DFT results

1. SrInAlTe₂Se₂ (space group Pnc2): r2SCAN total (electronic + ionic) dielectric constant 10.9
2. NaBC (space group P6₃/mmc), +3% (0001) biaxial strain, out-of-plane dimension fixed: r2SCAN total (electronic + ionic) dielectric constant 11.4
3. NaScOsH6 (space group F-43m), on the lattice of NaLaOsH6: PBEsol+D3(BJ) total (electronic + ionic) dielectric constant 59.6
4. LaPbO2Br (space group I4mm), +1% biaxial strain in the (001) plane: r2SCAN total (electronic + ionic) dielectric constant 18.9
5. LiO (lithium peroxide) (space group P6̄m2): r2SCAN total (electronic + ionic) dielectric constant 9.4
6. InGaAlBAs₄ (space group I4̄): PBEsol (remark: doubtful) total (electronic + ionic) dielectric constant 15.0
7. RbKO (space group R3̄m): PBEsol total (electronic + ionic) dielectric constant 9.3
8. BiSbV₂O₈ (space group P2): PBEsol total (electronic + ionic) dielectric constant 18.7
9. GeO2 (space group Ibam): PBEsol total (electronic + ionic) dielectric constant 6.6 [expt.: GeO2 (P42/mnm): static permittivity = 14.5 (single crystal, in the basal plane, infrared reflectance)]
10. ordered Cs₀.₅K₀.₅Ga₀.₅In₀.₅Cl₃ (space group R3): r2SCAN total (electronic + ionic) dielectric constant 14.8
11. Cs₃F₂Br (space group P3̄m1), at the lattice parameters of Cs₃F₂Cl: r2SCAN total (electronic + ionic) dielectric constant 6.8
12. Ca₂MgO₃ (space group P3̄m1): PBEsol total (electronic + ionic) dielectric constant 14.8
13. ZrGeO₄ (zirconium germanate) (space group C2/m): PBEsol total (electronic + ionic) dielectric constant 15.5
14. ordered Mg₀.₅Zn₀.₅S₀.₇₅Se₀.₂₅ (space group Pm): r2SCAN total (electronic + ionic) dielectric constant 7.6
15. Li₂CdGeS₂Se₂ (space group C2): PBEsol total (electronic + ionic) dielectric constant 8.8
16. TiSi3C4 (space group Pmm2), +0.5% biaxial strain in the (001) plane: r2SCAN total (electronic + ionic) dielectric constant 13.8
17. PbTi₂SnO₆ (space group Amm2): PBEsol (remark: doubtful) total (electronic + ionic) dielectric constant 37.8
18. Cs₂MgI₂Cl₂ (space group I4/mmm): BLYP+D3(BJ) total (electronic + ionic) dielectric constant 9.9
19. ordered Rb₀.₇₅K₀.₂₅I (space group Cmmm): r2SCAN+D4 total (electronic + ionic) dielectric constant 4.8
20. YTeF (space group P6₃mc), at the lattice parameters of YSeF: PBEsol+D3(BJ) total (electronic + ionic) dielectric constant 12.8
21. Mg₂SiO₄ (magnesium orthosilicate) (space group I4̄2d), at 6 GPa: PBEsol total (electronic + ionic) dielectric constant 8.1 [expt.: Mg2SiO4 (forsterite, Pnma) at ambient pressure: static permittivity = 6.2 (at 1 MHz)]
22. Ba₂ZnH₆ (space group P3̄m1), -1.2% (0001) biaxial strain: PBEsol total (electronic + ionic) dielectric constant 15.2
23. weberite strontium pyroantimonate, -0.8% (001) biaxial strain: r2SCAN total (electronic + ionic) dielectric constant 13.3
24. Na₂MgZrSe₄ (space group P2/m), -0.5% (010) biaxial strain: PBEsol (remark: doubtful) total (electronic + ionic) dielectric constant 38.3